Experimentally, Nb3Os (Pm-3n) has a volume of 16.79 Å³/atom (diffraction). When A15 Nb3Os (space group Pm-3n, cubic) is calculated with DFT (PBE), the volume is 17 Å³/atom.
When Sc3InN4 (space group C2/m) (C2/m order with 46% unlike pairs) is calculated with PBEsol0, the calculated band gap is 2.4 eV.
We ran DFT-LDA on NbWO5 (space group Amm2) (+1.2% biaxial strain in the (001) plane) and found that its density of states within about 0.2 eV of the Fermi level is 0.451 states/eV per atom.
In experiments on SiO2 (phase not stated), the formation enthalpy is -910.9 kJ/mol (298.15 K, solid). We ran DFT (PBE) on SiO2 (space group P213) and found that its formation energy is -2.8 eV/atom.
We ran DFT (PBE) on tetragonal SnHfO2S (space group P4/mmm, tetragonal) (under 6 GPa) and found that its calculated smallest direct gap is 0.710 eV.
We ran Stillinger-Weber (force field) on trigonal ordered Hg0.5Zn0.5S0.75Se0.25 (space group P3m1, trigonal) and found that its bulk modulus is 79 GPa.
When La2ScAlO6 (space group P4/mmm) (at 2 GPa) is calculated with r2SCAN meta-GGA, the mean electron effective mass is 0.60 m_e.
Measurements on unstrained TiO2 (phase not stated) find a refractive index of 2.71. Measurements on unstrained TiO2 (rutile, P42/mnm) find an electronic permittivity of 7.37 (weighted mean over directions) and a size of the birefringence of 0.29 (at 589 nm, uniaxial positive). We ran r2SCAN+D3(BJ)-ATM on TiO2 (space group I-42d) (on the lattice of SnO2) and found that its lowest optical phonon at the zone centre (negative if imaginary) is 55.57 cm⁻¹, its mean electronic relative permittivity is 3.094, its long-wavelength refractive index (mean over directions) is 1.759 and its birefringence (extraordinary less ordinary index) is -0.049.
When orthorhombic Ti4V4CN7 (space group Amm2, orthorhombic) is calculated with MACE-MPA-0 (machine-learned potential) (remark: without LO-TO splitting), the highest zone-center phonon frequency is 597 cm-1.
We ran PET-OMat-S (machine-learned potential) on monoclinic Ga3P2N (space group Cc, monoclinic) and found that its volume is 17 Å³/atom.
When LaSn2Pb (space group P4/mmm) is calculated with DFT-LDA, the volume is 27 Å³/atom.
We ran DFT (PBE) on a two-dimensional crystal of Cr3CoS4Br4 (ε = +2.4% along the shortest lattice translation, zero transverse strain) and found that its largest spin moment on one atom is 2.872 μB, its energy relative to the unstrained cell is 4.764 meV/atom and its uniaxial stress, positive in tension is 2.258 N/m.
When tetragonal Zr2CO (space group P4/mmm, tetragonal) is calculated with DFT-LDA, the density of states within about 0.4 eV of the Fermi level is 0.341 states/eV per atom and the energy relative to the R-3m order is 77.82 meV/atom.
We ran DFT (PBEsol) on PtTe2 (space group P-3m1) and found that its density of states within about 0.2 eV of the Fermi level is 0.437 states/eV per atom.
We ran DFT (PBEsol) on 3C-SiC (space group F-43m) (+2.4% uniaxial strain along [110]) and found that its energy relative to the unstrained cell is 8.040 meV/atom and its uniaxial stress, positive in tension is 10.21 GPa.
When tetragonal ordered Zr0.75Ti0.25O2 (space group I-42m, tetragonal) is calculated with DFT (PBE), the static dielectric constant is 42.